At the r2SCAN level, scandium rhodium tin silicide (Sc₂Rh₅SnSi₂) [#127] shows a mean Bader charge (Sc) of 1.69 e, a mean Bader charge (Rh) of -1.03 e, a mean Bader charge (Sn) of 0.49 e and a mean Bader charge (Si) of 0.64 e. At the r²SCAN with spin–orbit coupling level, the Fe-Cu-Al compound Fe₂CuAl [#139] shows a spin magnetisation of 1.21 T. Measurements on Fe2CuAl (F-43m) find a saturation moment per atom of 0.825 μB (polycrystal, 5 K, SQUID magnetometry at 5 T).